Simulation summary

When kotulskite (PdTe) (P63/mmc, No. 194) (-0.5% isotropic strain within the (0001) plane) is calculated with rev-vdW-DF2, the computed bandgap energy is 0.00 eV. As measured, unstrained PdTe (P63/mmc) has a band gap of 0 eV (a metal, no gap).

We ran HSE06 on CsCu2F3 (Immm, No. 71) and found that its transverse wave speed cT in a polycrystalline solid is 1.172 km s⁻¹ and its elastic Debye temperature θD is 150.9 K.

We ran r²SCAN on AlCoB (P4/nmm, No. 129) and found that its formation energy from the elements is -0.21 eV/atom.

We ran r²SCAN on CsS (P-6m2, No. 187) and found that its mass per unit volume is 3.454 g/cm3, its average distance from each atom to its closest neighbor is 2.847 Å, its lattice constant a is 5.603 Å, its c lattice constant is 5.835 Å and its ⟨d⟩ from the Cs site to its 6 NNs is 3.567 Å. Measurements on CsS (Immm) find a density of 3.83 g/cm³.

We ran r²SCAN on fergusonite LaNbO4 (C2/c) and found that its minimum distance from O to its nearest neighbors is 1.852 Å and its maximum distance from O to its first-shell neighbors is 1.905 Å.

We ran LDA on SrPdCuGe2 (I-4m2, No. 119) and found that its computed bandgap energy is 0.00 eV.

We ran r²SCAN on Cs2Sn2Cl5I (Amm2) (-1% biaxial strain in the (001) plane) and found that its wavenumber of the lowest-lying optical phonon at the Brillouin zone centre (negative if imaginary) is -45.96 1/cm.

When RbLiMgSe2 (I-4m2, No. 119) is calculated with TASK, the CBM effective mass is 0.44 m0.

We ran PBEsol on BaAl2Se2Te2 (Cccm, No. 66) and found that its incompressibility is 26 GPa.

We ran PBEsol on Cs2CaClI3 (Immm) and found that its mean electronic dielectric constant ε∞ is 3.170 and its orientationally averaged refractive index in the long-wavelength limit is 1.780.

When ZrSSe (P21/m, No. 11) is calculated with HSE06+D3 (remark: without LO-TO splitting), the ω_max(Γ) is 321 1/cm.

When CaRuO4 (I41/a, No. 88) (-1% isotropic strain within the (001) plane) is calculated with optB88-vdW, the maximum spin magnetic moment on a single atom is 0.968 Bohr magnetons.

We ran rMS-RPBEl on Sc2C (Fd-3m) and found that its D(E) averaged from about 0.4 eV below to about 0.4 eV above EF is 0.615 states/eV per atom.

When NbRuPtPd (Pmmm, No. 47) is calculated with TM, the D(E) averaged from about 0.2 eV below to about 0.2 eV above EF is 0.687 states/eV per atom and the average band velocity magnitude at EF is 3.474 10⁵ m/s.

We ran r²SCAN-L on LiAlSnPbO6 (R3, No. 146) and found that its enthalpy of mixing ΔH_mix from the R3 end members LiAlPb2O6 and LiAlSn2O6 is -2.552 meV atom⁻¹.

We ran vdW-DF2 on Ca3AsBrCl2 (P4/mmm, No. 123) and found that its computed minimum vertical band gap is 1.759 eV.

We ran WC on CuPt-ordered InAlP2 (R3m) (at 3 GPa) and found that its computed minimum vertical band gap is 1.666 eV. Measurements on In0.5Al0.5P (zincblende random alloy, F-43m) find a smallest direct gap of 2.6 eV (film, low-temperature optical absorption).

When Ca2AuGa3 (Cm, No. 8) is calculated with MACE-MPA-0 (machine-learned potential), the wavenumber of the lowest-lying optical phonon at the Brillouin zone centre (negative if imaginary) is 54.78 1/cm.

We ran PET-MAD-S 1.6 (machine-learned potential) on Ca5TeSe4 (Immm, No. 71) and found that its volume is 27.5 Å3/atom.

We ran r²SCAN+D3(BJ)-ATM on MgAl2Se4 (P-42m, No. 111) and found that its CBM effective mass is 0.24 m0.

We ran r²SCAN on SnGe3Si6 (Imm2, No. 44) (remark: doubtful: the gap is so narrow that the bands may be inverted) and found that its CBM effective mass is 0.27 m0.

When M'-YTaO4 (strained +4.5% in shear between [010] and [100]) is calculated with HSE06, the computed bandgap energy is 5.78 eV. When YTaO4 (P2/c) is measured, the optical gap is 5.1 eV (at an unstated temperature, from absorption and luminescence, on a powder).

When SrGaAlTeSe3 (Aem2, No. 39) is calculated with r²SCAN+D3(BJ)-ATM+SOC (remark: doubtful: it includes the strain energy of another functional's geometry), the formation energy from the elements is -1.23 eV/atom.

We ran PBEsol on Sr4ZnMg (P4/mmm, No. 123) (remark: without LO-TO splitting) and found that its ω_max(Γ) is 169 1/cm.

When SnGe7 (P3m1, No. 156) is calculated with HISS+SOC (remark: doubtful: the gap is so narrow that the bands may be crossed or inverted), the computed minimum vertical band gap is 0.072 eV. In the lab, SnGe7 (alloy, Fd-3m) shows a band gap of 0.44 eV (film, 295 K, micro-photoluminescence peak of the direct band-edge emission).

When Na2BF5 (I41/amd, No. 141) is calculated with HSE06, the computed bandgap energy is 8.66 eV.

When L12 Pt3Ag (Pm-3m, No. 221) (uniaxially strained by +1.6% along [001]) is calculated with HSE06, the D(E) averaged from about 0.2 eV below to about 0.2 eV above EF is 0.643 states/eV per atom, the average band velocity magnitude at EF is 5.488 10⁵ m/s, the strain energy per atom is 1.614 meV atom⁻¹ and the axial stress under uniaxial loading (tensile positive) is 2.002 GPa.

We ran PBEsol on YAl3N4 (Pmm2, No. 25) and found that its low-frequency dielectric constant is 11.0.

When Fe3Rh (Pm-3m, No. 221) is calculated with PBEsol (remark: not the ground state), the computed bandgap energy is 0.00 eV.

When chalcopyrite AuInTe2 is calculated with vdW-DF2 (remark: without LO-TO splitting), the ω_max(Γ) is 138 1/cm.

When Ga3Al4P7 (R3m) is calculated with GFN1-xTB (tight binding), the volume is 21.8 Å3/atom.

We ran DD-PBE0 on HfGeO4 (I41/amd, No. 141) and found that its computed bandgap energy is 7.02 eV.